{"compound": "YNi4Al", "space_group": "P-6m2, no. 187", "system": "(10-10)-plane biaxial strain: -1%", "method": "DFT-PBE", "density of states within about 0.2 eV of the Fermi level [states/eV per atom]": 0.671, "energy relative to the unstrained cell [meV/atom]": 2.321, "mean in-plane stress, positive in tension [GPa]": -2.571}
{"compound": "iron(II) sulfide", "space_group": "P6_3/mmc, no. 194", "method": "MS2", "density of states within about 0.2 eV of the Fermi level [states/eV per atom]": 0.595, "mean Fermi velocity [10⁵ m/s]": 2.280}
{"compound": "L12 Fe3Pd", "method": "DFT-PBEsol", "density of states within about 0.2 eV of the Fermi level [states/eV per atom]": 1.073, "spin polarisation near the Fermi level [%]": -70.96, "shear modulus (Hill average) [GPa]": 39.96, "Young's modulus (Hill average) [GPa]": 111.8, "elastic constant C11 [GPa]": 202.9, "elastic constant C12 [GPa]": 174.6}
{"compound": "B2Al2Sb3As", "space_group": "R3m, no. 160", "method": "DFT-PBEsol", "density of states within about 0.2 eV of the Fermi level [states/eV per atom]": 0.085}
{"compound": "HfZrTi2N4", "space_group": "Cm, no. 8", "system": "+1.5% uniaxial deformation along [010]", "method": "DFT-PBE", "density of states within about 0.2 eV of the Fermi level [states/eV per atom]": 0.398}
{"compound": "Mn2IrPd", "space_group": "P4/mmm, no. 123", "system": "keeping the Mn2CoPd lattice", "method": "revPBE", "density of states within about 0.2 eV of the Fermi level [states/eV per atom]": 0.887, "mean Fermi velocity [10⁵ m/s]": 3.030, "spin polarisation near the Fermi level [%]": 28.06, "largest spin moment on one atom [μB]": 3.582}
{"compound": "W2Mg3", "space_group": "Fmmm, no. 69", "method": "DFT-PBE", "density of states within about 0.2 eV of the Fermi level [states/eV per atom]": 0.481}
{"compound": "MnRhAs", "space_group": "P-62m, no. 189", "method": "DFT-r2SCAN", "density of states within about 0.2 eV of the Fermi level [states/eV per atom]": 0.617, "spin polarisation near the Fermi level [%]": -22.56, "largest spin moment on one atom [μB]": 3.958, "experimental value": "ordered moment = 3.55 μB (for Mn, roughly, at 6 K, by neutron diffraction)"}